Al2GaO6Pd3 [C2/m] by r2SCAN meta-GGA => density 6.996 g/cm³, mean distance to the nearest neighbour 1.936 Å, lattice constant a 4.959 Å, lattice constant b 8.590 Å, lattice constant c 6.230 Å, β of the conventional cell 105.4 °
β-indium(I) chloride by PET-OMat-S (machine-learned potential) => volume 31.2 Å³/atom; vs experiment: InCl (P213): volume = 29.56 Å³/atom (diffraction)
GeZn2Zr [P4/mmm] by r2SCAN meta-GGA => volume 16.4 Å³/atom
BaHOCl [P63mc] by SG4 => volume 21.4 Å³/atom
AlCu2Ti [Fm-3m], (001) in-plane biaxial strain of -0.8% by r2SCAN meta-GGA => density of states within about 0.2 eV of the Fermi level 0.396 states/eV per atom, mean Fermi velocity 5.317 10⁵ m/s, energy relative to the unstrained cell 0.467 meV/atom, mean in-plane stress, positive in tension -0.930 GPa
InAl4P3Bi2 [R3m] by AK13 => hole mass (harmonic mean over directions) 0.214 m_e
BBe2F2FrO3 [R32] by HSE06 hybrid DFT => computed band gap 7.31 eV
Mg3NbPt6Ta2 [Cmmm] by SevenNet-l3i5 (machine-learned potential) => transverse speed of sound in a polycrystal 1.679 km/s, elastic Debye temperature 220.0 K
Mn3Pt [P4mm] by GGA-PBEsol (remark: not the ground state) => density 12.27 g/cm³, mean distance to the nearest neighbour 2.489 Å, lattice constant a 3.621 Å, lattice constant c 3.717 Å, mean distance from the Pt site to its 12 nearest neighbours 2.585 Å
CsI2 [C2/m] by GGA-PBEsol => lowest optical phonon at the zone centre (negative if imaginary) 11.97 cm⁻¹
MoPd4 [I4/m] by SevenNet-l3i5 (machine-learned potential) => shear modulus (Hill average) 47.20 GPa, Young's modulus (Hill average) 129.9 GPa, elastic constant C11 232.0 GPa, elastic constant C12 134.0 GPa, elastic constant C13 160.4 GPa, elastic constant C33 203.8 GPa
RuRhAl2 [Fm-3m], on the lattice of RuNiAl2 by r2SCAN meta-GGA => density of states within about 0.2 eV of the Fermi level 0.241 states/eV per atom, mean Fermi velocity 9.410 10⁵ m/s, Drude plasma energy (mean over directions) 6.762 eV, resistivity times mean free path, ρλ (mean over directions) 10.50 10⁻¹⁶ Ω m²